Calculations on the (0001) facet of ordered Bi2Te1.5S1.5 (R3m, No. 160) with r2SCAN+rVV10 yield a surface energy σ of 0.16 J/m². Calculations on an In self-interstitial in ordered InSb0.75As0.25 (P-43m, No. 215) with a hydrogen-like model (on r2SCAN+rVV10's band mass) (remark: a hydrogen-like estimate) yield a donor level below the CBM (HSE06) of 0.00 eV and a HSE06 energy separation between the deepest defect level and the nearest band edge of 0.00 eV. Calculations on Y2Be2SiO7 (P-42_1m, No. 113) with HSE06 yield a computed band gap of 7.00 eV. Calculations on Hf3Fe2Si3 (Cmcm, No. 63) with LDA yield a shear elastic modulus of 105 GPa and a Young's modulus (Y) of 267 GPa. With r²SCAN, we obtain for Sr2TaN3 (C2/c, No. 15) a calculated density of 6.20 g/cc, a ΔE vs. competing phases of -154 meV per atom and an energy of cohesion of 5.66 eV atom⁻¹. Calculations on Mn4OF6 (P4_2/nmc, No. 137) (double counting: following, kelvin: 600) with r2SCAN+DMFT at 600 K, paramagnetic yield a maximum persistent local magnetic moment along one axis in the paramagnetic state (DMFT) of 4.91 μB and a largest instantaneous local magnetic moment along one axis from DMFT of 4.92 μB. With GW (G₀W₀@r2SCAN), we obtain for Mg2TiSn(SO4)6 (R3, No. 146) (start: r²SCAN) a computed band gap of 5.76 eV. Calculations on the (211) facet of Tl2Ti2O7 (Fd-3m, No. 227) with r²SCAN yield an ionization potential (IP) of 6.60 eV. Calculations on Mg at an interstitial site in Lu2TiO5 (Cmcm, No. 63) with the study of a defect (r2SCAN, against HSE06's band edges) yield an energy of formation of the defect with the Fermi energy at the gap centre, in the growth limit that favours it of -1.61 eV and an energy to form the interstitial from its elemental reservoir at a mid-gap Fermi level of -3.31 eV. With r²SCAN, we obtain for Tl2Cu2SnS4 (Ibam, No. 72) a ΔH_f of -0.41 eV atom⁻¹. Calculations on Hf8Zr2NiSb5 (I422, No. 97) with r²SCAN yield a calculated density of 11.35 g/cc, a ΔE vs. competing phases of 37 meV per atom, an energy of cohesion of 5.59 eV atom⁻¹ and a total DOS at the Fermi energy of 0.60 per eV per atom. With r²SCAN, we obtain for the (100) facet of sulvanite-type Cu3TaS4 (P-43m, No. 215) a semilocal ionisation potential IP = E_vac − E_V of 4.74 eV and a semi-local DFT electron affinity (EA) of 2.62 eV. With r2SCANh, we obtain for Sn2Te3 (R-3m, No. 166) a total magnetic moment per atom of 0.00 μB/atom. Calculations on CrFe4 (Fmmm, No. 69) with r²SCAN yield a ΔH_f of 0.10 eV atom⁻¹. With r²SCAN, we obtain for Hf3Cu2Ge3 (Cmcm, No. 63) a calculated density of 11.18 g/cc, a ΔE vs. competing phases of 27 meV per atom, an energy of cohesion of 5.37 eV atom⁻¹ and a total DOS at the Fermi energy of 0.43 per eV per atom. Calculations on the (001) facet of ordered Ba0.5Sr0.4375Ca0.0625TiO3 (I4/mmm, No. 139) with r²SCAN yield a surface energy σ of 1.11 J/m². Calculations on ScPtAl5 (P4/mmm, No. 123) with r²SCAN yield a K_0 of 110 GPa. Calculations on Ca4MnO5 (C2/m, No. 12) with r2SCAN+U yield a shear elastic modulus of 76 GPa and a Young's modulus (Y) of 190 GPa. With the study of a defect in HSE06 (with r2SCAN's lattice and size correction), we obtain for Co on Sr's site in Sr7W4O19 (C2/m) a donor level below the CBM (HSE06) of 2.82 eV, an E_A − E_VBM of the defect (HSE06) of 3.81 eV and a HSE06 energy separation between the deepest defect level and the nearest band edge of 1.43 eV. With r²SCAN, we obtain for the (110) surface of Ag2GaBO4 (I-4) a surface energy σ of 0.96 J/m². Calculations on Sc2ZrN (Immm, No. 71) with r²SCAN yield a calculated density of 4.41 g/cc, a ΔE vs. competing phases of 106 meV per atom, an energy of cohesion of 5.63 eV atom⁻¹ and a total DOS at the Fermi energy of 0.77 per eV per atom. With a fit to the RPA's screening (on r2SCAN's bands), we obtain for ordered Mg0.25Zn0.75S (P-43m, No. 215) a reciprocal screening length of 1.26 Å⁻¹. Calculations on Y3Ru (Pnma, No. 62) with r²SCAN yield a ΔH_f of -0.29 eV atom⁻¹. With r²SCAN, we obtain for the (11-1) facet of LuY15Ag16Se32 (P1, No. 1) a surface energy σ of 0.56 J/m². With r²SCAN, we obtain for Sr3GdRhO6 (R-3c, No. 167) a shear elastic modulus of 64 GPa and a Young's modulus (Y) of 162 GPa. With r²SCAN, we obtain for Cr2Mn3Ga (P-3m1, No. 164) a shear elastic modulus of 66 GPa and a Young's modulus (Y) of 159 GPa. Calculations on La3MnGaSe7 (P6_3, No. 173) with r2SCAN+rVV10 yield a calculated density of 5.92 g/cc, a ΔE vs. competing phases of -32 meV per atom and an energy of cohesion of 4.98 eV atom⁻¹. With r2SCAN+rVV10, we obtain for the (010) facet of Na2PtS2 (Cmc2_1, No. 36) a surface energy σ of 0.72 J/m². Calculations on the (510) surface of Ti3Al7 (C2/m) with r²SCAN (remark: on (510), next to Al and Ti) yield a r2SCAN dissociative adsorption energy of H2 (adjacent fragments) of -1.33 eV. Calculations on the (010) facet of FeVMoO7 (P-1, No. 2) (on: anion) with r2SCAN+U yield a H adsorption energy at an anion site of -0.56 eV. When ZrP2O7 (Pbca) is measured, the volume is 14.01 Å³/atom (diffraction). Calculations on ZrP2O7 (Pnnm, No. 58) with r2SCAN+rVV10 yield a cell volume per atom of 15.6 Å^3/atom. Calculations on the (112) facet of anticotunnite Mg2Si with r²SCAN yield an electron work function of 3.79 eV.